First-principles data

orthorhombic Cu2PtCo (Cmmm); EAM (force field); wavenumber of the lowest-lying optical phonon at the Brillouin zone centre (negative if imaginary) 87.78 cm^-1
monoclinic InGaO3 (Cm); GGA-PBEsol; ΔE_f -1.73 eV per atom
tetragonal TiHfO4 (I-4m2), (001)-plane biaxial strain: +0.8%; r²SCAN; strain energy 1.454 meV atom⁻¹; average in-plane stress (tensile positive) 2.365 GPa
rutile TiO2 (P4_2/mnm); GGA-PBE; calculated minimum vertical band gap 1.894 eV [observed: smallest direct gap = 3.2 eV (rutile)]
rhombohedral Al2YLaO6 (R32), +2% [0001] uniaxial strain; r²SCAN; a 5.299 Å; length of lattice vector c 13.16 Å; density ρ 5.883 g/cc; average nearest-neighbor distance 1.993 Å; shortest bond length from Al to its first coordination sphere 1.896 Å; maximum distance from Al to its first-shell neighbors 1.918 Å
rhombohedral HfZr4N5 (R-3m); SevenNet-l3i5 (machine-learned potential); elastic constant C44 146.3 GPa; Poisson's ratio (Voigt–Reuss–Hill average) 0.285; v_L (polycrystal) 6.986 km/s; polycrystalline transverse sound velocity 3.830 km/s; Debye characteristic temperature from elastic data 552.8 K
tetragonal Hf2SrBaO6 (P4/mmm), pressurized to 5 GPa; PET-OMat-S (machine-learned potential); atomic volume 14.1 Å^3/atom
sinoite (Si2N2O), +1.2% [100] uniaxial strain; PET-MAD-S 1.6+D3(BJ) (machine-learned potential); atomic volume 11.9 Å^3/atom [observed: unstrained Si2N2O (Cmc21): volume = 11.76 Å³/atom (diffraction)]